Simulation summary

compound & symmetry & case & theory & computed E$_{gap}$ [eV] & measured \\
\hline
Y$_2$NBi & P4/nmm, #129 & shear strain of +4.5% between the [100] and [001] directions & rMS-RPBEl & 0.0 & - \\
Ca$_2$CrNbO$_6$ & C2/m, #12 & - & HSE06 & 3.4 & - \\
hexagonal zinc telluride & P6$_3$mc, #186 & under uniaxial strain of +2% in the [11$\bar{2}$0] direction, other dimensions fixed & HSE12s & 2.2 & ZnTe (P63mc): band gap = 2.3 eV (nanostructure, micro-photoluminescence of single nanowires at room temperature) \\
Cd$_7$S$_5$SeTe & R3m, #160 & - & HSE06 & 0.7 & - \\
C$_8$H$_2$F$_4$Se$_4$ & C2/m, #12 & pressure: 4.5 GPa & HSEsol & 2.1 & - \\
MgZn$_6$S$_6$Se & R3m, #160 & under biaxial strain of +2% in the (0001) plane, other dimensions fixed & PBEsol+D3 & 1.7 & - \\
Mg$_2$Pb$_5$S$_5$Se$_2$ & Cm, #8 & - & HSE06 & 1.1 & - \\
Sn$_2$PtS$_3$Se$_3$ & P3m1, #156 & - & TPSSh & 0.9 & - \\
CoPt3 & P4/nmm & - & HISS & 0.0 & - \\
Ge7C & P-43m & - & PBEsol+D3(BJ) & 0.0 & - \\
L12 Pt$_3$Ge & - & - & r2SCAN+SOC & 0.0 & - \\
C4H10NO5Re & Pca21 & at 2 GPa & LDA & 3.6 & - \\
honeycomb layered Na$_3$SbCo$_2$O$_6$ & - & up-up-down spin configuration & r2SCAN & 0.9 & - \\
CoPtNiSi3 & Pmm2 & -3.6% uniaxial strain along [100], other dimensions held & HSE06 & 0.0 & - \\
Zn$_2$GaMg & Pmma, #51 & ε_[001] = -2%, uniaxial & PBEsol & 0.0 & - \\
PbZn3Se3Te & Imm2 & - & GW (G0W0@r2SCAN) & 1.4 & - \\
SnSi$_4$O$_9$ & C2, #5 & pressure: 1.5 GPa & r2SCAN0 & 5.4 & - \\
Si$_3$As$_4$ & P$\bar{4}$3m, #215 & - & SCAN & 0.7 & - \\
WTi$_2$S$_2$Se$_4$ & P3m1, #156 & - & r2SCAN & 0.0 & - \\
U$_2$Co$_3$Si & P6$_3$/mmc, #194 & - & HSEsol & 0.0 & - \\
Sn$_3$Se$_5$Te & Cm, #8 & using the Mo$_3$Se$_5$Te cell parameters & rev-vdW-DF2 & 0.0 & - \\
Y$_2$In$_4$O$_9$ & Cm, #8 & -1% (001) biaxial strain & HSE06 & 3.2 & - \\
W$_2$VSnS$_8$ & Imm2, #44 & - & LDA & 0.0 & - \\
Co4Cu & R-3m & - & HSE06 & 0.0 & - \\